Computed values

Q: What does DFT-PBEsol give for a 2D form of NbSnSe₂Te₂?
A: The DOS near EF (about ±0.2 eV) is 0.449 states/eV per atom.

Task: estimate the DFT-PBE result for MnCoPdNi (No. 25).
Answer: DOS near EF (about ±0.2 eV) 0.800 states/eV per atom, average vF 2.826 10⁵ m/s, spin polarisation in the vicinity of the Fermi level -45.15 % and maximum atom-resolved spin moment 3.375 μ_B

Q: What does DFT (LDA) give for Bi₂AsTe₃ (No. 164) (remark: doubtful: the k-mesh, or the interpolation on it, may be too coarse)?
A: The DOS near EF (about ±0.2 eV) is 0.725 states/eV per atom.

Task: estimate the DFT-PBE result for ordered PdIn₀.₅Al₁.₅ (No. 42) (-1% biaxial strain parallel to (100)).
Answer: DOS near EF (about ±0.2 eV) 0.401 states/eV per atom

Q: What does DFT-PBEsol give for khatyrkite (Al₂Cu)?
A: The DOS near EF (about ±0.2 eV) is 0.339 states/eV per atom and the total energy with respect to the C2/m structure is -106.6 meV atom⁻¹.

Q: What does DFT-PBE give for WGe2 (I4/mmm)?
A: The DOS near EF (about ±0.2 eV) is 0.276 states/eV per atom and the average vF is 4.633 10⁵ m/s.

Task: estimate the TPSS result for CoPtAl2 (P4/mmm) (at 6 GPa).
Answer: DOS near EF (about ±0.2 eV) 0.311 states/eV per atom, average vF 6.984 10⁵ m/s, spin polarisation in the vicinity of the Fermi level 29.35 % and maximum atom-resolved spin moment 0.777 μ_B

Task: estimate the DFT-r2SCAN result for bcc Fe.
Answer: DOS near EF (about ±0.2 eV) 0.733 states/eV per atom, average vF 4.538 10⁵ m/s, spin polarisation in the vicinity of the Fermi level -66.04 % and maximum atom-resolved spin moment 2.784 μ_B
Experimentally, it has an ordered moment of 2.2 μB (for Fe, neutron scattering).

Q: What does WC give for La₃ScBr₃ (No. 221) (fixed La₃GaBr₃ cell)?
A: The DOS near EF (about ±0.2 eV) is 1.311 states/eV per atom.

Task: estimate the DFT-PBEsol result for CoMnO3 (R-3).
Answer: DOS near EF (about ±0.2 eV) 0.576 states/eV per atom and maximum atom-resolved spin moment 2.535 μ_B

Q: What does DFT-PBEsol give for CaCuOS (No. 63)?
A: The DOS near EF (about ±0.2 eV) is 0.596 states/eV per atom.

Q: What does DFT-PBE give for V₂ZrSnH₂ (No. 25)?
A: The DOS near EF (about ±0.2 eV) is 0.588 states/eV per atom.

Task: estimate the DFT-PBEsol result for ZrTi3Si3Ge (Pm).
Answer: DOS near EF (about ±0.2 eV) 0.298 states/eV per atom

Q: What does DFT-PBEsol give for BAlPBi (R3m) (at 4 GPa)?
A: The DOS near EF (about ±0.2 eV) is 0.315 states/eV per atom and the average vF is 9.360 10⁵ m/s.

Q: What does PW91 give for D022 TiAl3 (I4/mmm)?
A: The DOS near EF (about ±0.2 eV) is 0.444 states/eV per atom and the average vF is 4.561 10⁵ m/s.

Task: estimate the DFT-r2SCAN result for MnFe₂Au (No. 25) (remark: not the ground state).
Answer: DOS near EF (about ±0.2 eV) 0.543 states/eV per atom, average vF 4.703 10⁵ m/s, spin polarisation in the vicinity of the Fermi level -44.76 % and maximum atom-resolved spin moment 3.782 μ_B